Computed values

We ran PBEsol on the (001) alpha-PbO2-type germanium oxide surface (t_film = 9.7 Å) and found that its ionization potential is 7.54 eV.

We ran LDA on substitutional germanium on the phosphorus site in rhombohedral HfMgP2 (R-3m, rhombohedral) (1 in every 14 substituted) and found that its substitution energy is 1.84 eV.

When a neutral P vacancy in CuPt-ordered Ga2PAs (R3m) (28-atom cell, from the pure elements) is calculated with SevenNet-l3i5 (machine-learned potential), the formation energy is 2.71 eV.

We ran PBEsol on the (100) surface of Al5P3Sb2 (I-4m2) (8.1 Å film) and found that its mean distance to the nearest neighbour is 2.410 Å, its distance between the film's outermost nuclei is 7.474 Å and its shortest distance between two atoms is 2.337 Å.

When La4Ru2MnFeSi4 (I-42m) is calculated with PBEsol, the magnetic moment is 0.21 μB/atom.

We ran MACE-MPA-0+D3(BJ) (machine-learned potential) on triclinic SeS5 (P1, triclinic) (remark: doubtful: it relaxed to a cell whose proportions differ from the given one's by over 8%) and found that its formation energy is -0.04 eV/atom.

When the (001) monoclinic TiHfMgO5 surface (C2/m, monoclinic) (t_film = 10.1 Å) is calculated with PBEsol, the electron affinity is 3.84 eV.

We ran HSE06@PBE on monoclinic Bi3SbTe6 (Pm, monoclinic) and found that its calculated band gap is 0.69 eV.

When rhombohedral LuYO3 (R3c, rhombohedral) is calculated with PBEsol (remark: doubtful), the volume is 13.8 Å³/atom.

When tetragonal InAlN2 (P4/mmm, tetragonal) is calculated with PBEsol, the density is 6.586 g/cm³, the mean distance to the nearest neighbour is 2.204 Å, the mean distance from Al to its 6 nearest neighbours is 2.204 Å and the mean distance from In to its 6 nearest neighbours is 2.204 Å.

When orthorhombic NbTi2Hf2C3N2 (Imm2, orthorhombic) is calculated with r2SCAN, the mean distance from C to its 6 nearest neighbours is 2.224 Å.

When the (110) rock-salt tin(II) selenide surface (Fm-3m, cubic) (t_film = 19.2 Å) is calculated with HSE06 (remark: doubtful: the step to a band edge, which was taken from another method's bands, may not hold here), the calculated band gap is 0.00 eV. As measured, bulk SnSe (orthorhombic layered, Pnma) has a band gap of 0.98 eV (80 K, optical absorption).

When the (11-20) surface of rhombohedral Sb (R-3m) (8.7 Å film) is calculated with r2SCAN, the surface energy is 0.37 J/m2.

When a (110) slab of W (tungsten) (t_film = 11.2 Å) is calculated with SCAN, the work function is 4.87 eV. Experimentally, it has a work function of 5.1 eV (single crystal, (110) face, relative to W foil reference taken as 4.55 eV).

We ran PBE on monoclinic GaAl2Te2S2 (Pm, monoclinic) and found that its mean distance from Al to its nearest neighbour is 2.440 Å.

We ran HSE06 on orthorhombic InCa2N (Cmcm, orthorhombic) and found that its calculated band gap is 0.00 eV. As measured, it has a band gap of 0 eV (a metal, no gap).

We ran PBEsol on the (110) tetragonal TaHfC2 surface (P4/mmm, tetragonal) (t_film = 6.8 Å) and found that its work function is 3.38 eV.

We ran LDA on the (11-20) rhombohedral Si2CGe surface (R3m, rhombohedral) (t_film = 8.4 Å) and found that its work function is 4.55 eV.

When trigonal Al6SbP2As3 (P31m, trigonal) is calculated with PBEsol, the volume is 22.9 Å³/atom.

We ran PBE on rhombohedral Bi2GaIn (R-3m, rhombohedral) and found that its formation energy is 0.09 eV/atom.

We ran PET-OMat-S (machine-learned potential) on orthorhombic GaIn2Sb3 (Imm2, orthorhombic) and found that its lowest optical phonon at the zone centre (negative if imaginary) is 35.54 cm⁻¹.

When neutral interstitial hydrogen in tetragonal GeSi5N8 (I-4, tetragonal) (supercell size: 28 atoms) is calculated with PBE, the largest shift of a host atom is 0.276 Å.

When tetragonal Sb2POCl (P4/nmm, tetragonal) is calculated with SevenNet-0 (machine-learned potential), the lowest optical phonon at the zone centre (negative if imaginary) is -62.42 cm⁻¹.

We ran PBEsol on substitutional indium on the germanium site in tetragonal Sn2GeSi5 (P-42m, tetragonal) (1 in every 4 substituted) and found that its calculated widest gap near the Fermi level is 0.266 eV and its calculated gap between filled and empty levels is 0.000 eV.

We ran PET-OMAD-S (machine-learned potential) on orthorhombic Re2Ta3Sc (Imm2, orthorhombic) and found that its formation energy is -0.13 eV/atom.

When a sheet of In2SbBi (P4mm) (2 layers) is calculated with PBE+D3(BJ) (remark: doubtful), the cleavage energy is 1.01 J/m2.

When a neutral selenium monovacancy (next to 4 Cd) in monoclinic Cd3MgSe2Te2 (Pm, monoclinic) (32-atom supercell, referenced to the pure elements) is calculated with r2SCAN (remark: doubtful: it includes the strain energy of another functional's geometry), the formation energy is 2.93 eV.

We ran B3LYP on trigonal GaIn2P3 (P3m1, trigonal) and found that its calculated widest gap near the Fermi level is 1.696 eV and its calculated gap between filled and empty levels is 1.696 eV.

When rhombohedral ScBiSTe2 (R3m, rhombohedral) is calculated with rVV10, the calculated smallest direct gap is 0.575 eV.

We ran PBE+D3(BJ) on orthorhombic Al2Ga2Sb3Bi (Pmm2, orthorhombic) and found that its highest zone-centre vibration of the computed cell is 328.7 cm⁻¹.

We ran PBEsol on neutral interstitial hydrogen in tetragonal Cr2ThSi2 (I4/mmm, tetragonal) (supercell size: 25 atoms) and found that its density of states within about 0.4 eV of the Fermi level is 0.833 states/eV per atom, its net spin moment of the cell is 0.001 μB and its largest spin moment on one atom is 1.917 μB.

When the (110) tetragonal CuNi surface (P4/nmm, tetragonal) (t_film = 3.5 Å) is calculated with MACE-MPA-0 (machine-learned potential), the surface energy is 1.82 J/m2.